Crystal & Symmetry & Case & measured & Theory & Remark & Top optical phonon [cm⁻¹] \\
\hline
Pt$_2$CuSi (platinum copper silicide) & Fmmm, orthorhombic & - & - & PET-OMat-S (machine-learned potential) & without LO-TO splitting & 316 \\
MnAl$_2$Si (manganese aluminum silicide) & P6$_3$/mmc, hexagonal & - & - & MACE-MPA-0 (machine-learned potential) & without LO-TO splitting & 367 \\
CdHg$_7$S$_5$Se$_3$ & P3m1, trigonal & - & - & SevenNet-0 (machine-learned potential) & without LO-TO splitting & 258 \\
AgCuInTe3 & Cm & - & - & MACE-MPA-0 (machine-learned potential) & without LO-TO splitting & 164 \\
alpha-MnSO$_4$ & - & (001) in-plane biaxial strain of -2.4% & - & r²SCAN & without LO-TO splitting & 1247 \\
Au$_2$GaSn$_2$ intermetallic & Cmc2$_1$, orthorhombic & - & - & GGA-PBEsol & without LO-TO splitting & 201 \\
C$_{28}$H$_{18}$N$_2$O$_2$ & P2$_1$/c, monoclinic & pressurized to 1.5 GPa & C28H18N2O2 (P21/c) at ambient pressure: highest zone-centre phonon 3376 cm⁻¹ (powder, infrared absorption in KBr) & MACE-MPA-0+D3(BJ) (machine-learned potential) & without LO-TO splitting & 3369 \\
CuSn$_5$Sb$_4$ (copper tin antimonide) & I4/mmm, tetragonal & - & - & PET-OMat-S (machine-learned potential) & without LO-TO splitting & 206 \\
VCr$_5$RhNi intermetallic & Pmm2, orthorhombic & - & - & PET-OMat-S (machine-learned potential) & without LO-TO splitting & 294 \\
Au$_2$AlGaO$_4$ (gold aluminum gallium oxide) & R$\bar{3}$m, rhombohedral & - & - & MACE-MPA-0+D3(BJ) (machine-learned potential) & without LO-TO splitting & 642 \\
Ti$_2$NbAl$_5$ intermetallic & I4/mmm, tetragonal & - & - & PET-OMat-S (machine-learned potential) & without LO-TO splitting & 326 \\
TlHCl$_2$ & P2$_1$/m, monoclinic & - & - & r2SCAN+rVV10 & doubtful: it relaxed to a cell whose proportions differ from the given one's by over 8%; without LO-TO splitting & 2340 \\
MnCrF6 & R-3 & - & - & PET-OMat-S (machine-learned potential) & without LO-TO splitting & 532 \\
Mg$_2$Hg$_3$Zn$_2$Se$_7$ (magnesium mercury zinc selenide) & R3m, rhombohedral & - & - & SevenNet-0 (machine-learned potential) & without LO-TO splitting & 262 \\
In$_4$Hf$_2$PbO$_{12}$ (indium hafnium lead oxide) & P1, triclinic & - & - & PET-MAD-S 1.6 (machine-learned potential) & without LO-TO splitting & 736 \\
BaAuGa2 & Cmcm & - & - & PET-OMAD-S (machine-learned potential) & without LO-TO splitting & 177 \\